First-principles data

1. monoclinic CaGa2O4: DFT-r2SCAN atomic volume 13 Å^3/atom; vs measured: volume 13.29 Å³/atom (diffraction)
2. Pb(BF4)2 (space group C2): r2SCAN+rVV10 atomic volume 14 Å^3/atom
3. half-Heusler LiCdP (space group F-43m): r2SCAN+rVV10 atomic volume 19 Å^3/atom
4. KAs4O6Br (space group P6/mmm): rev-vdW-DF2 atomic volume 18 Å^3/atom; vs measured: volume 17.91 Å³/atom (diffraction)
5. TlAgSe (space group F-43m): r2SCAN+rVV10 atomic volume 25 Å^3/atom; vs measured: TlAgSe (Pnma): volume 25.11 Å³/atom (diffraction)
6. PdPb7Bi2 (space group I-4): DFT-r2SCAN atomic volume 31 Å^3/atom
7. AgS3I (space group Pmna): r2SCAN+rVV10 atomic volume 25 Å^3/atom
8. tetragonal double perovskite Sr2CdWO6 (space group I4/m): r2SCANh atomic volume 14 Å^3/atom
9. S4I (space group C2/c): r2SCAN+D4 atomic volume 31 Å^3/atom
10. Na2ZrS3 (space group P21/m): rev-vdW-DF2 atomic volume 21 Å^3/atom
11. Ba2SrTaO6 (space group I4/m): DFT-r2SCAN atomic volume 16 Å^3/atom
12. AgCaF5 (space group C2/c), ISPIN = 1: DFT-r2SCAN atomic volume 15 Å^3/atom
13. KCu4Te3Se (space group R-3m): DFT-r2SCAN atomic volume 28 Å^3/atom
14. Li2MnH5 (space group Cmcm): DFT-PBE atomic volume 7 Å^3/atom
15. HfMnAs (space group Pnma): DFT-r2SCAN atomic volume 16 Å^3/atom
16. HgAu2O4 (space group I41/a): DFT-r2SCAN atomic volume 13 Å^3/atom
17. Hf2MnFe4Ir (space group Fd-3m): DFT-r2SCAN atomic volume 15 Å^3/atom
18. TlRhSn2S6 (space group C2/m): r2SCAN+rVV10 atomic volume 26 Å^3/atom
19. Sr2H3Cl (space group P-3m1): r2SCAN+rVV10 atomic volume 17 Å^3/atom
20. LiScTe2 (space group I-42d): r2SCAN+rVV10 atomic volume 33 Å^3/atom
21. Li2TiCl5 (space group P2/m): DFT-r2SCAN atomic volume 21 Å^3/atom
22. ScMgAl (space group Cmmm): DFT-r2SCAN atomic volume 20 Å^3/atom
23. KVO3 (space group Pm-3m): DFT-PBE atomic volume 11 Å^3/atom; vs measured: KVO3 (Pbcm): volume 15.87 Å³/atom (diffraction)
24. PbMnF6 (space group R-3): DFT-HSE06 atomic volume 17 Å^3/atom